First-principles data

## antifluorite rubidium monoxide
DFT-PBEsol results
ρ_calc: 4.149 g cm⁻³
nearest-neighbor distance averaged over all atoms: 2.896 Å
a-axis length: 6.689 Å
mean Rb-site bond distance (CN = 4): 2.896 Å
experimental value: density 4 g/cm³, a = 6.74 Å (diffraction)

## AuCu2 [Fd-3m]
PET-OMAD-S (machine-learned potential) results
compression modulus: 160 GPa

## ScAuGe [P63mc], at 10 GPa
DFT-PBEsol results
a-axis length: 4.232 Å
unit-cell parameter c: 6.527 Å
ρ_calc: 10.32 g cm⁻³
nearest-neighbor distance averaged over all atoms: 2.603 Å
minimum distance from Au to its nearest neighbors: 2.515 Å
longest Au–neighbour distance in the first coordination sphere: 2.778 Å
experimental value: ScAuGe (P63mc) at ambient pressure: a = 4.308, c = 6.846 Å (diffraction)

## CaMgGe2O6 [R-3]
PET-OMAD-S (machine-learned potential) results
arithmetic mean of the Voigt and Reuss shear moduli: 65.56 GPa
Young's modulus E in the Hill approximation: 164.5 GPa
elastic stiffness coefficient c11: 283.3 GPa
elastic stiffness coefficient c12: 84.03 GPa
elastic stiffness coefficient c13: 34.43 GPa
elastic stiffness coefficient c33: 174.9 GPa

## cubic SrF2 [Fm-3m]
DFT-PBEsol results
calculated E_g: 6.84 eV

## SrIr2 [Fd-3m], +3% biaxial strain in the (001) plane
r²SCAN+SOC results
mean density of states in a window of roughly ±0.2 eV centred on E_F: 0.984 states/eV per atom
strain energy: 20.37 meV atom⁻¹
average in-plane stress (tensile positive): 5.576 GPa

## zinc-blende GaAs [F-43m], +0.75% shear strain between [110] and [001]
GW (G0W0@PBE) results
calculated E_g: 1.19 eV
experimental value: unstrained GaAs (sphalerite, F-43m): band gap 1.43 eV (at Γ)

## cadmium(II) oxide (CdO) [Fm-3m]
DFT-PBEsol results
remark: doubtful
mean density of states in a window of roughly ±0.2 eV centred on E_F: 0.044 states/eV per atom

## BeZnSe2 [P-4m2]
DFT (LDA) results
arithmetic mean of the Voigt and Reuss shear moduli: 40.73 GPa
Young's modulus E in the Hill approximation: 104.0 GPa
highest Γ-point phonon frequency of the simulation cell: 525.9 cm-1
excess enthalpy over a mechanical mixture of F-43m ZnSe and F-43m BeSe: 24.21 meV atom⁻¹
Poisson's ratio ν_H in the Hill approximation: 0.277
v_L (polycrystal): 5.100 km s⁻¹

## BeZn2S3 [P3m1], +3% biaxial strain in the (10-10) plane
PET-OMat-S+D3(BJ) (machine-learned potential) results
lattice thermal conductivity at 300 K, averaged over x, y and z: 15.46 W m⁻¹ K⁻¹
κ_ph(300 K) perpendicular to the c axis: 16.48 W m⁻¹ K⁻¹
c-axis lattice thermal conductivity at 300 K: 13.40 W m⁻¹ K⁻¹
average lattice thermal conductivity of the isotopically pure crystal at 300 K: 16.34 W m⁻¹ K⁻¹

## AuCd-type MoIr
PET-OMAD-S (machine-learned potential) results
remark: without LO-TO splitting
highest-frequency Γ mode without LO–TO splitting: 233 cm-1

## 2H-SnS2 [P-3m1], -0.5% biaxial strain in the (0001) plane
PBE+D3(BJ) results
strain perpendicular to the (0001) plane: 0.461 %

## calcium cyanamide (CaCN2) [R-3m], +1.6% biaxial strain in the (0001) plane, other dimensions held
DFT-r2SCAN results
nearest-neighbor distance averaged over all atoms: 1.547 Å
minimum distance from Ca to its nearest neighbors: 2.494 Å
longest Ca–neighbour distance in the first coordination sphere: 2.494 Å

## wurtzite AlP [P63mc]
DFT-PBE results
average electron effective mass: 0.32 mₑ

## ordered Cd0.25Zn0.75O [P-43m], on the lattice of MgZn3O4
HSE06@PBE results
calculated direct band gap: 2.078 eV
experimental value: Cd0.25Zn0.75O (alloy, P63mc): band gap 2.46 eV (film, near-band-edge luminescence)

## CoAgAl3 [P3m1]
PET-OMat-S (machine-learned potential) results
elastic stiffness coefficient c44: 63.95 GPa
Poisson's ratio ν_H in the Hill approximation: 0.266
v_L (polycrystal): 6.039 km s⁻¹
polycrystalline transverse sound velocity: 3.411 km s⁻¹
Θ_D (elastic): 452.1 K

## PtCoO2 [R-3m], +1.5% biaxial strain in the (0001) plane
PBE+U results
calculated E_g: 0.00 eV
experimental value: unstrained PtCoO2 (delafossite 3R, R-3m): band gap 0 eV (metallic, no gap)

## cesium auride (CsAu) [Pm-3m]
PET-OMAD-S (machine-learned potential) results
arithmetic mean of the Voigt and Reuss shear moduli: 8.30 GPa
Young's modulus E in the Hill approximation: 21.08 GPa
elastic stiffness coefficient c11: 23.45 GPa
elastic stiffness coefficient c12: 11.18 GPa
elastic stiffness coefficient c44: 10.16 GPa
Poisson's ratio ν_H in the Hill approximation: 0.270

## B11 ZrAg [P4/nmm]
DFT-PBEsol results
in-plane ρλ product: 11.54 10⁻¹⁶ Ω m²
ρλ product along [001]: 15.31 10⁻¹⁶ Ω m²

## ScInAlN3 [P3m1], +2% uniaxial strain along [0001]
DFT-r2SCAN results
calculated E_g: 2.02 eV

## ScNiSb [F-43m], on the lattice of LuNiSb
WC results
remark: doubtful: the gap is so narrow that the bands may be inverted
average electron effective mass: 0.85 mₑ

## carbon (C) [Fd-3m]
revPBE results
m_h* (harmonic average over directions): 0.343 mₑ
experimental value: hole mass 1.1 m_e (diamond, single crystal, 1e+16 carriers per cm³, 300 K, type IIb, p-type, optical)

## α-quartz silicon dioxide, at 4 GPa
DFT-PBEsol results
calculated direct band gap: 6.166 eV
experimental value: SiO2 (P42/mnm) at ambient pressure: optical gap 8.75 eV (single crystal, 290 K, optical absorption threshold)

## GaB2N2P [I-4m2]
AM05 results
m_h* (harmonic average over directions): 0.329 mₑ

## ordered InP0.5Sb0.5 [R-3m]
DFT-PBEsol results
calculated E_g: 0.00 eV

## Hf2ZrCN2 [P-3m1]
RPBE results
mean density of states in a window of roughly ±0.2 eV centred on E_F: 0.267 states/eV per atom

## B2 LaZn
rSCAN results
mean atomic volume: 26.3 Å³/atom
experimental value: volume 26.37 Å³/atom (diffraction)

## Ag2Sn [Fm-3m]
DFT-r2SCAN results
mean density of states in a window of roughly ±0.2 eV centred on E_F: 0.381 states/eV per atom
average v_F: 11.55 10⁵ m/s

## AgPN2 [I-42d]
PET-MAD-S 1.6 (machine-learned potential) results
mean atomic volume: 11.1 Å³/atom

## diyttrium carbide (Y2C) [R-3m], at 6 GPa
DFT-r2SCAN results
in-plane ρλ product: 16.36 10⁻¹⁶ Ω m²
ρλ product along [001]: 33.66 10⁻¹⁶ Ω m²

## cubic zinc sulphide, +1% uniaxial strain along [111], other dimensions held
DFT-PBEsol results
calculated E_g: 2.02 eV
experimental value: unstrained ZnS (β, F-43m): band gap 3.6 eV (0 K)

## Lu [P63/mmc]
DFT-PBE results
mean atomic volume: 29.1 Å³/atom
experimental value: volume 29.50 Å³/atom (diffraction)